PBEsol+D3(BJ) run on Mg2ZnO3 in P-3m1, neutral Zn vacancy, 24-atom cell, from the pure elements (remark: doubtful: it includes the strain energy of another functional's geometry) finished: formation energy E_f = 6.30 eV
PBE run on fluorite-type PtSn2, (111) surface, 11.2 Å thin film finished: theoretical energy band gap = 0.00 eV
PBEsol run on Hf2Si2PI in P4mm, neutral Si-on-P antisite, 24-atom cell, from the pure elements finished: formation energy E_f = 1.49 eV
PBE run on Ta2NbC2Si in I4mm, Mo_Nb, substituted fraction x = 1/5 finished: near-Fermi-level density of states (DOS, window half-width ≈ 0.4 eV) = 0.365 states/eV per atom
PBE0@PBE run on hexagonal sodium antimonide in P6_3/mmc finished: theoretical energy band gap = 1.60 eV; vs expt.: band gap = 1.1 eV (hexagonal, n-type photocathode)
LDA run on TiPtSi2, (010)-oriented film, approximately 13 Å thick, indexed in the ordered unit cell, with Pd on the outermost Pt sites finished: near-Fermi-level density of states (DOS, window half-width ≈ 0.2 eV) = 0.515 states/eV per atom
PBEsol run on Li2SnN2 in P-3m1, (10-11) surface, 5.1 Å film finished: ionization energy = 3.87 eV
PBE run on CoSi2, (111) film, about 12 Å thick, with Ti for the outermost Si finished: workfunction = 2.98 eV
MACE-MPA-0 (machine-learned potential) run on ordered CdS0.5Se0.25Te0.25 in R3m finished: formation energy = -0.57 eV per atom
PBE run on Y4CaCdSe8 in F-43m finished: electron band mass = 0.28 m_0
rVV10 run on romarchite (tin monoxide), H_i^{×}, biaxially strained by -0.75% in the (001) plane, supercell of 32 atoms, oxygen-rich (remark: doubtful: it includes the strain energy of another functional's geometry) finished: formation energy E_f = 1.43 eV
rVV10 run on ScSbSeTe2 in R3m finished: frequency of the lowest Γ-point optical mode (negative values denote imaginary frequencies) = 46.78 cm-1
PBE+D3 run on GaAlNP in P3m1 finished: theoretical energy band gap = 0.00 eV
PBEsol run on alpha-diniobium carbide in Pnma, V_C^{×}, 24-atom host supercell finished: near-Fermi-level density of states (DOS, window half-width ≈ 0.4 eV) = 0.600 states/eV per atom
revPBE+D3(BJ) run on wurtzite CdTe in P63mc, (11-20) surface, 14.0 Å film finished: EA = 3.51 eV; vs expt.: CdTe (F-43m): electron affinity = 4.28 eV
revTPSS run on ordered Al0.5Ga0.5N in R-3m, (10-10) surface, 5.1 Å thin film finished: workfunction = 3.96 eV